Calculated properties

Zr2MoTiSe8 (zirconium molybdenum titanium selenide), two-dimensional crystal by DFT (LDA) -> largest local magnetic moment (spin contribution) 0.015 μ_B
MnCr2O4 in F-43m by DFT (r2SCAN) -> largest local magnetic moment (spin contribution) 3.935 μ_B
NiMnV2O7 (nickel manganese vanadium oxide) in C2 by PW91 -> largest local magnetic moment (spin contribution) 4.021 μ_B
MnPSe3 in R-3 by rev-vdW-DF2 -> largest local magnetic moment (spin contribution) 4.119 μ_B [expt.: ordered moment = 4.67 μB (for Mn, give or take 0.15, at 15 K, by neutron total scattering, on a powder)]
rhombohedral Cr2Se3 by DFT (PBE) -> largest local magnetic moment (spin contribution) 2.886 μ_B [expt.: ordered moment = 2.6 μB (for Cr, 6.5 K, quoted from the magnetic structure study of Adachi et al.)]
NiTiF6 (nickel titanium fluoride) in Fm-3m by DFT (r2SCAN) -> largest local magnetic moment (spin contribution) 1.806 μ_B
Fe2NiB (iron nickel boride) in Pnma by DFT (PBE) -> largest local magnetic moment (spin contribution) 2.060 μ_B
CdFe2TiO6 (cadmium iron titanium oxide) in R3 by PBE+U -> largest local magnetic moment (spin contribution) 4.250 μ_B
LiCrTe2 (lithium chromium telluride) in P-3m1 by DFT (PBEsol) -> largest local magnetic moment (spin contribution) 3.012 μ_B [expt.: ordered moment = 2.36 μB (for Cr, 4 K, neutron powder diffraction)]
La2FeAlO6 in P4/mmm, at 20 GPa by DFT (PBEsol) (remark: doubtful) -> largest local magnetic moment (spin contribution) 1.931 μ_B
LaAlMnO5 (lanthanum aluminum manganese oxide) in P31 by DFT (r2SCAN) -> largest local magnetic moment (spin contribution) 2.790 μ_B
MnS (manganese sulfide) in R-3m, under biaxial strain of +2.4% in the (0001) plane by DFT (LDA) -> largest local magnetic moment (spin contribution) 3.978 μ_B, directional harmonic mean hole mass ⟨1/mh*⟩⁻¹ 0.260 m_e [expt.: unstrained MnS (α, Fm-3m): ordered moment = 5 μB (for Mn, 4.2 K)]